silicon(IV) oxide [C2] (+1.5% uniaxial strain along [100]) was studied in non-SCC DFTB (tight binding), where its energy relative to the unstrained cell equals 0.709 meV/atom and its uniaxial stress, positive in tension equals 0.959 GPa. Al5Bi2PSb2 [R3m] (+1.6% biaxial strain in the (0001) plane) was studied in DFT-r2SCAN, where its energy relative to the unstrained cell equals 5.348 meV/atom and its mean in-plane stress, positive in tension equals 1.823 GPa. Within WC, TaW2B6 [R-3m] is found to have a density of states within about 0.2 eV of the Fermi level of 0.302 states/eV per atom. Pt4TaV3 [I4/mmm] was studied in r2SCAN+SOC, where its density of states within about 0.4 eV of the Fermi level equals 0.720 states/eV per atom and its energy of mixing from VPt and TaPt in the P4/mmm structure equals 5.323 meV/atom. Within PET-OMat-S (machine-learned potential), Cu2NiSc3 [P4/mmm] is found to have a formation energy of -0.35 eV/atom. ordered Ni3Sb0.5As0.5 [Cmmm] was studied in DFT (LDA) (remark: doubtful: it includes the strain energy of another functional's geometry), where its formation energy equals -0.16 eV/atom. ruthenium diboride [Pmmn] was studied in DFT-HSE06, where its volume equals 8.8 Å³/atom. When it is measured, the volume is 8.97 Å³/atom (diffraction). Mg2ZnCdS4 [I-4] was studied in DFT-r2SCAN, where its formation energy equals -1.28 eV/atom.